DFT results

crystal; space group; system; functional; remark; result; measured
rocksalt HfN(110) surface; -; 9.6 Å thin film; PBE; -; DOS near E_F (about ±0.2 eV) 0.415 states/eV per atom; -
Ti6CN5; C2/m; (010) surface, 4.5 Å film; r²SCAN; -; DOS near E_F (about ±0.2 eV) 0.406 states/eV per atom; -
NbWS4; No. 6; 2D sheet, layer number N = 1; optB88-vdW; -; DOS near E_F (about ±0.2 eV) 0.502 states/eV per atom; -
CoRuAl2; P4/mmm; -; PBEsol; -; "DOS near E_F (about ±0.2 eV) 0.567 states/eV per atom; average Fermi velocity 3.856 10⁵ m/s"; -
PaC2; No. 139; -; PBEsol; -; "DOS near E_F (about ±0.2 eV) 0.795 states/eV per atom; average Fermi velocity 3.808 10⁵ m/s"; -
CdAg; P-6m2; (11-20) surface, 7.5 Å film; PBEsol; doubtful; DOS near E_F (about ±0.2 eV) 0.430 states/eV per atom; -
VPtSi; No. 216; -; LDA; -; "DOS near E_F (about ±0.2 eV) 0.864 states/eV per atom; average Fermi velocity 1.747 10⁵ m/s; DOS spin polarization near E_F 86.11 %; largest atomic spin magnetic moment 0.906 μB"; -
SiC(10-10) surface; No. 194; 7.4 Å thin film; LDA; -; DOS near E_F (about ±0.2 eV) 0.431 states/eV per atom; -
L12 Zr3Al(111) surface; -; 5.1 Å thin film; PBEsol; -; DOS near E_F (about ±0.2 eV) 1.989 states/eV per atom; -
Ni; -; thin film exposing the (0001) face, ≈10-Å-thick layer; r²SCAN; -; "DOS near E_F (about ±0.2 eV) 1.478 states/eV per atom; DOS spin polarization near E_F -80.49 %; largest atomic spin magnetic moment 0.812 μB"; -
FeMoSi2(001) surface; No. 4; 4.7 Å thin film; PBEsol; -; "DOS near E_F (about ±0.2 eV) 0.890 states/eV per atom; DOS spin polarization near E_F -32.62 %; largest atomic spin magnetic moment 1.740 μB"; -
D022 TiAl3(100) surface; No. 139; 5.8 Å thin film; LDA; -; DOS near E_F (about ±0.2 eV) 0.892 states/eV per atom; -
L10 NiPt; No. 123; -; PBEsol; -; "DOS near E_F (about ±0.2 eV) 1.516 states/eV per atom; average Fermi velocity 3.219 10⁵ m/s; DOS spin polarization near E_F -45.14 %; largest atomic spin magnetic moment 0.683 μB"; Ni0.5Pt0.5 (alloy, Fm-3m): ordered moment = 0.28 μB (for Ni, magnetic diffuse neutron scattering)
TiIrSi2(100) surface; No. 31; 7.9 Å thin film; r²SCAN; -; DOS near E_F (about ±0.2 eV) 0.531 states/eV per atom; -
δ′-Ti2N; I41/amd; (110) surface, 5.9 Å film; vdW-DF-cx; -; DOS near E_F (about ±0.2 eV) 1.032 states/eV per atom; -
Hf3CN2(001) surface; No. 71; 14.5 Å thin film; r²SCAN; -; DOS near E_F (about ±0.2 eV) 0.335 states/eV per atom; -
Au3CuSn4; C2/m; (100) surface, 16.1 Å film; PBEsol; -; DOS near E_F (about ±0.2 eV) 0.442 states/eV per atom; -
FeSbO4(110) surface; No. 109; 4.7 Å thin film; PBE; -; "DOS near E_F (about ±0.2 eV) 0.213 states/eV per atom; DOS spin polarization near E_F 1.32 %; largest atomic spin magnetic moment 3.859 μB"; -
MgAl(10-10) surface; No. 166; 3.5 Å thin film; PBE; doubtful; DOS near E_F (about ±0.2 eV) 0.583 states/eV per atom; -
RhCo(11-20) surface; No. 166; 5.2 Å thin film; PBE; -; "DOS near E_F (about ±0.2 eV) 1.278 states/eV per atom; DOS spin polarization near E_F -36.57 %; largest atomic spin magnetic moment 2.068 μB"; -
PtCuAl4(101) surface; No. 123; 13.4 Å thin film; r²SCAN; -; DOS near E_F (about ±0.2 eV) 0.377 states/eV per atom; -
VWSi4(010) surface; No. 65; 15.6 Å thin film; vdW-DF-cx; -; DOS near E_F (about ±0.2 eV) 0.526 states/eV per atom; -
VCoB2; No. 119; -; PBEsol; -; DOS near E_F (about ±0.2 eV) 0.498 states/eV per atom; -
Ru2PAs; No. 26; -; PBE; -; DOS near E_F (about ±0.2 eV) 0.543 states/eV per atom; -
body-centered cubic Ta; -; -; LDA (VWN); -; "DOS near E_F (about ±0.2 eV) 1.387 states/eV per atom; average Fermi velocity 5.885 10⁵ m/s"; -
VCl3; No. 148; 2D sheet, layer number N = 1; LDA; -; "DOS near E_F (about ±0.2 eV) 0.993 states/eV per atom; DOS spin polarization near E_F 100 %; largest atomic spin magnetic moment 1.807 μB"; -
MoP; P63/mmc; (10-10) surface, 11.1 Å film; PW91; -; DOS near E_F (about ±0.2 eV) 0.520 states/eV per atom; -
delafossite PdCoO2(11-20) surface; No. 166; 5.6 Å thin film; PBE; -; DOS near E_F (about ±0.2 eV) 0.685 states/eV per atom; -
PbSi2Ge3(010) surface; No. 44; 18.4 Å thin film; PBE; -; DOS near E_F (about ±0.2 eV) 0.164 states/eV per atom; -
L12 AuCu3; Pm-3m; (111) surface, 8.7 Å film; PBE; doubtful; DOS near E_F (about ±0.2 eV) 0.212 states/eV per atom; -
CuFeCl4; No. 12; -; rev-vdW-DF2; -; "DOS near E_F (about ±0.2 eV) 0.608 states/eV per atom; DOS spin polarization near E_F -94.60 %; largest atomic spin magnetic moment 3.663 μB"; -
PtPb4; No. 125; -; PBE; -; DOS near E_F (about ±0.2 eV) 0.545 states/eV per atom; -